ordered Ta0.5Nb0.5C (space group No. 156), titanium substituting for tantalum (site 1 of 3), sublattice concentration 1/12 | DFT (PBEsol) | lattice constant a: 3.139 Å | unit cell dimension c: 15.37 Å | average distance from the dopant site to its 6 nearest neighbors: 2.198 Å | volume change per atom: -0.349 %
rocksalt lead sulphide (001), 5.9 Å thick | hybrid DFT (HSE06) | electron affinity χ: 2.47 eV; vs expt.: PbS (Fm-3m): electron affinity 4.6 eV (300 K)
alpha-PbO2-type GeO2 (space group Pbcn), (001) surface, 4.8 Å film | RPBE | E_vac − E_VBM: 8.15 eV
orthorhombic germanium monoselenide | rVV10 | cell volume per atom: 25.1 Å3/atom; vs expt.: volume 22.91 Å³/atom (diffraction)
NaIO2F2 (space group No. 63), mercury substituting for sodium, sublattice concentration 1/4 | WC (remark: doubtful) | net spin magnetization integrated over the cell: 1 Bohr magnetons
Fe4Ni3 (space group No. 12) | EAM (force field) | G_H: 80.58 GPa | polycrystalline Young's modulus (Hill): 213.0 GPa | Poisson's ratio (Voigt–Reuss–Hill average): 0.322 | v_L (polycrystal): 6.037 km s⁻¹ | shear sound speed (polycrystalline): 3.096 km s⁻¹ | Debye temperature from elastic constants: 460.5 K
GaAlO3 (0001) (space group No. 148), 8.8 Å thick | HSE06@PBE | E_vac − E_VBM: 7.95 eV
ordered MoS0.5Se1.5 (space group No. 156), arsenic substituting for sulfur, sublattice concentration 1/4 | DFT (PBE) (remark: doubtful: it includes the strain energy of another functional's geometry) | energy of substitution: 1.62 eV